formula  symmetry  system  theory  remark  result  measured
orthorhombic Ca2Ag2Al  Immm  -  r2SCAN+SOC  -  near-Fermi-level density of states (DOS, window half-width ≈ 0.2 eV) 0.415 states/eV per atom  -
orthorhombic Hf2AuNi  Amm2  -  PBEsol  -  formation energy -0.46 eV atom⁻¹  -
tetragonal Ta4CoP  I422  -  r2SCAN  -  near-Fermi-level density of states (DOS, window half-width ≈ 0.2 eV) 0.419 states/eV per atom; unscreened plasma energy averaged over polarisation directions 1.651 eV; unscreened plasma energy in the basal plane 1.506 eV; bare c-axis plasma frequency ωp,c 1.907 eV; product of resistivity and electron mean free path, averaged over directions 52.80 10⁻¹⁶ Ω m²; basal-plane resistivity scaling figure of merit (ρ0λ) 58.66 10⁻¹⁶ Ω m²  -
FrYSe2  R-3m  -1.6% uniaxial strain along [11-20]  r2SCAN  without LO-TO splitting  top zone-centre optical mode 205 1/cm  -
hexagonal BaAu2Cu3  P6/mmm  -  PBEsol  -  basal-plane resistivity scaling figure of merit (ρ0λ) 17.46 10⁻¹⁶ Ω m²; ρλ figure of merit for c-axis transport 8.403 10⁻¹⁶ Ω m²; νH 0.343; speed of sound (longitudinal, polycrystalline) 3.590 km s⁻¹; polycrystalline transverse sound velocity 1.754 km s⁻¹; θD from elastic constants 221.9 K  -
rhombohedral InGa2B2As5  R3m  -  HSE06  -  atomic volume 20.1 Å³ per atom  -
monoclinic NaTlFe2O4  C2  -  r2SCAN  doubtful: it relaxed to a cell whose proportions differ from the given one's by over 8%  electron effective mass 3.90 mₑ  -
tetragonal Ca2RhAgN  P4/mmm  -  HSE06  -  calculated band gap 0.00 eV  -
NaCl-type SnSe  -  -  PBEsol  -  bulk modulus B0 55 GPa  SnSe (Pnma): bulk modulus = 31 GPa (isothermal)
Ti3VCN3  R3m  -  PET-MAD-S 1.6 (machine-learned potential)  -  C44 184.7 GPa; νH 0.251; speed of sound (longitudinal, polycrystalline) 9.209 km s⁻¹; polycrystalline transverse sound velocity 5.311 km s⁻¹; θD from elastic constants 830.6 K  -
tetragonal Sc2ZrTiAg8  I4/mmm  -  AM05  -  near-Fermi-level density of states (DOS, window half-width ≈ 0.4 eV) 0.511 states/eV per atom; spin polarization P close to the Fermi level 10.12 %; maximum local spin moment 0.688 Bohr magnetons  -
monoclinic InGa2Sb3  C2/m  -  PET-OMAD-S (machine-learned potential)  -  bulk modulus B0 43 GPa  -